* cristobalite-type BPO4 [I-4]: vdW-DF-cx V/N 10 Å³/atom; vs observed: volume 10.38 Å³/atom (diffraction)
* cubic Ce3Pd3Bi4 [I-43d]: r2SCAN meta-GGA cell length a 10.106 angstrom; vs observed: a = 10.052 Å (X-ray diffraction)
* CdSnP2 chalcopyrite: rVV10 cell length a 6.002 angstrom, c lattice constant 11.767 angstrom; vs observed: a = 5.9 Å
* monoclinic CsBiGeS4 [P21/c]: r2SCAN+D4 formation energy from the elements -0.8 eV/atom
* orthorhombic perovskite SmScO3: PBE0 V/N 13 Å³/atom; vs observed: volume 12.70 Å³/atom (diffraction)
* K2Mn(SO4)2·2H2O [P-1]: BEEF-vdW calculated band gap 3.1 eV
* orthorhombic Ba3Tb2P4S16 [Pbcn]: vdW-DF3-opt2 V/N 24 Å³/atom; vs observed: volume 24.74 Å³/atom (293 K, diffraction)
* GaV4S8 [F-43m]: PBE0 V/N 19 Å³/atom; vs observed: volume 17.34 Å³/atom (diffraction)
* orthorhombic VIr: SCAN V/N 13 Å³/atom; vs observed: volume 13.67 Å³/atom (diffraction)
* antifluorite Mg2Ge [Fm-3m]: SCAN isotropic shear modulus 50.2 GPa, isotropic modulus of elasticity E 116 GPa, Poisson's ratio (polycrystalline average) 0.160, single-crystal elastic constant C11 125 GPa, single-crystal elastic constant C12 22.8 GPa, single-crystal elastic constant C13 22.8 GPa; vs observed: shear modulus 46.8 GPa (Voigt average from measured stiffnesses), C11 118 GPa (single crystal, 298 K, adiabatic), C12 23 GPa
* WB4 [P63/mmc]: r2SCAN0 single-crystal elastic constant C33 1081 GPa, single-crystal elastic constant C44 188 GPa, single-crystal elastic constant C66 232 GPa
* rock-salt HfN [Fm-3m]: optB86b-vdW longitudinal sound speed cl 6.00 km/s, shear sound velocity 3.40 km/s, Debye temperature 490 K; vs observed: Debye temperature 421 K (calorimetric)
* hexagonal Na3Sb [P63/mmc]: GGA-PBE cell length a 5.370 angstrom, c lattice constant 9.552 angstrom; vs observed: a = 5.36, c = 9.5 Å (α, hexagonal)
* orthorhombic YFeO3 [Pnma]: r2SCAN0 (remark: without LO-TO splitting) highest optical phonon frequency at Γ 698 cm⁻¹
* cubic Au2HfAl [Fm-3m]: vdW-DF-cx cell length a 6.547 angstrom; vs observed: a = 6.55 Å (Cu2AlMn type, from two-phase alloy of this nominal composition, X-ray powder diffraction)
* rutile MgF2 [P42/mnm]: AM05 single-crystal elastic constant C33 192 GPa, single-crystal elastic constant C44 51.2 GPa, single-crystal elastic constant C66 89.1 GPa; vs observed: C33 201 GPa (single crystal), C44 55.2 GPa (single crystal, 298 K, ultrasonic pulse), C66 97.8 GPa (single crystal, 298 K, ultrasonic pulse)
* cubic spinel CdCr2O4: HSE06+D3 V/N 11 Å³/atom; vs observed: volume 11.34 Å³/atom (diffraction)
* hexagonal Laves phase LaOs2: GGA-PBEsol cell length a 5.313 angstrom, c lattice constant 9.161 angstrom; vs observed: a = 5.419, c = 9.083 Å (MgZn2 type (C14))
* B32 LiAl: HSE06+D3 formation energy from the elements -0.2 eV/atom; vs observed: formation enthalpy -48.1 kJ/mol (298 K)
* diopside (CaMgSi2O6) [C2/c], on the r2SCAN structure: RPA (remark: Reuss's bound; only a stand-in for this quantity) bulk modulus 118 GPa; vs observed: bulk modulus 112.93 GPa (diopside, single crystal, 298 K, adiabatic, Hill average from single-crystal constants, Brillouin scattering)
* antifluorite Be2B [Fm-3m]: vdW-DF-cx V/N 8 Å³/atom; vs observed: volume 8.49 Å³/atom (diffraction)
* Co3S4 [Fd-3m]: r2SCAN+rVV10 formation energy from the elements -0.6 eV/atom; vs observed: formation enthalpy -359.2 kJ/mol (298 K)
* stephanite (Ag5SbS4): r2SCANh formation energy from the elements -0.2 eV/atom
* Ca3WO6 [P21/c]: HSE06 hybrid DFT calculated direct band gap 4.98 eV